Calculated properties

* LaRu3Ni2 (P6/mmm): MACE-MPA-0 (machine-learned potential) mean atomic volume 16.4 A^3/atom
* AuCuZn2 (Pmmn), -0.8% biaxial strain in the (001) plane: r²SCAN lattice parameter a 4.371 angstrom, b-axis lattice constant 5.531 angstrom, lattice constant c 4.647 angstrom, ρ_calc 11.57 g/cm^3, mean nearest-neighbor separation 2.657 angstrom, min. Zn–1NN distance 2.650 angstrom
* α-CaH2: r²SCAN mean atomic volume 11.8 A^3/atom [expt.: volume = 12.25 Å³/atom (150 K, diffraction)]
* Ca3ZrTi2O9 (P-3m1): HSE conduction-band effective mass 0.61 m0
* Nb3Ga2 (P4/mbm): GGA-PBEsol E_form -0.39 eV per atom
* Zn3CdGa2N2O4 (P1), +1.5% uniaxial strain along [100], other dimensions held: PET-MAD-S 1.6 (machine-learned potential) elastic strain energy 2.199 meV atom⁻¹, uniaxial normal stress (compression negative) 3.796 GPa
* BaSrMg2Ag2 (Cmmm): PET-MAD-S 1.6 (machine-learned potential) mean atomic volume 29.7 A^3/atom
* orthorhombic FeSi2, -3% biaxial strain in the (010) plane: DSH calculated energy band gap 1.50 eV [expt.: unstrained FeSi2 (Cmce): band gap = 0.87 eV (direct, optical absorption)]
* Hf3ScAs2 (P-4m2): HSE electronic density of states near the Fermi level (within about 0.2 eV) 0.511 states/eV per atom
* MnPdNiGa (I-4m2): LDA mean atomic volume 12.5 A^3/atom
* Ba2NiO3F (P4/nmm): r²SCAN K_0 94 GPa
* Ga6Al2Se5S3 (P3m1): SOGGA conduction-band effective mass 0.64 m0
* MgHfNi4 (F-43m), -2.4% biaxial strain in the (001) plane: PET-MAD-S 1.6 (machine-learned potential) mean atomic volume 12.5 A^3/atom
* CaAuGa6 (P4/mmm), at 5 GPa: MS2 electronic density of states near the Fermi level (within about 0.2 eV) 0.233 states/eV per atom
* NiPd3InSn (P3m1): GGA-PBEsol E_form -0.39 eV per atom
* TaIr (Cmcm): r²SCAN E_form -0.65 eV per atom
* pyrite-type ZnO2, +3% uniaxial strain along [111]: RS-DDH (remark: doubtful: the k-points may have missed a band edge, or a crossing of bands) calculated energy band gap 5.09 eV [expt.: ZnO2 (Pa-3): band gap = 4.6 eV (nanostructure, optical absorption)]
* Cu2GaInO4 (P-3m1): GGA-PBEsol mean atomic volume 12.3 A^3/atom
* CrV2CN2 (Fmmm), +0.5% biaxial strain in the (001) plane: GGA-PBEsol electronic density of states near the Fermi level (within about 0.4 eV) 0.742 states/eV per atom, maximum atom-resolved spin moment 1.230 μB, elastic strain energy 0.899 meV atom⁻¹, ⟨σ_∥⟩ (tension positive) 3.649 GPa
* B2 CoFe: SCAN magnetic moment 2.39 Bohr magnetons per atom [expt.: saturation moment per atom = 2.4 μB (nearly complete atomic order)]
* La4Ti3O12 (R-3): HSE06+BSE (remark: doubtful) binding energy of the lowest Q = 0 exciton 0.415 eV, refractive index at λ = 589 nm from the Bethe–Salpeter equation 2.418
* GaAl3P4 (Pmm2), -0.75% biaxial strain in the (100) plane: GAM elastic strain energy 1.531 meV atom⁻¹, ⟨σ_∥⟩ (tension positive) -1.469 GPa
* AuCuSO (R3m): MACE-MPA-0 (machine-learned potential) E_form 0.03 eV per atom
* Gd2AgZn (P4/mmm), +2% biaxial strain in the (001) plane: GGA-PBEsol perpendicular strain ε_⊥ along the (001) normal -2.362 %
* Hf2MoMn3 (R-3m): optB86b-vdW electronic density of states near the Fermi level (within about 0.2 eV) 0.894 states/eV per atom, spin polarization near the Fermi level 29.64 %, maximum atom-resolved spin moment 1.095 μB
* Mg3Ni2In2 (R-3m): r2SCAN+rVV10 E_form -0.17 eV per atom
* Sc4BiSe3 (Pmmm), +2.4% uniaxial strain along [010]: r²SCAN d_max from Bi to its first coordination shell 2.923 angstrom, strain averaged over the two transverse directions -0.301 %
* Bi4S3Te3 (Cm), +1.5% biaxial strain in the (0001) plane: PET-OMat-S+D3(BJ) (machine-learned potential) elastic strain energy 2.756 meV atom⁻¹, ⟨σ_∥⟩ (tension positive) 1.022 GPa
* ZrNi2Ge (P63/mmc), +1.6% biaxial strain in the (0001) plane: GGA-PBEsol mean atomic volume 14.3 A^3/atom
* LaCuNb2O7Br (P4/mmm): r²SCAN lattice parameter a 3.889 angstrom, lattice constant c 11.71 angstrom, ρ_calc 5.440 g/cm^3, mean nearest-neighbor separation 2.047 angstrom [expt.: a = 3.899, c = 11.706 Å (powder)]
* Ti3Co2PtSi3 (Cm), +3% uniaxial strain along [001]: GGA-PBEsol mean atomic volume 14.7 A^3/atom
* NaLiGeTeO6 (R3), -1% biaxial strain in the (0001) plane: GGA-PBEsol (remark: doubtful) m_h* (harmonic average over directions) 5.502 m0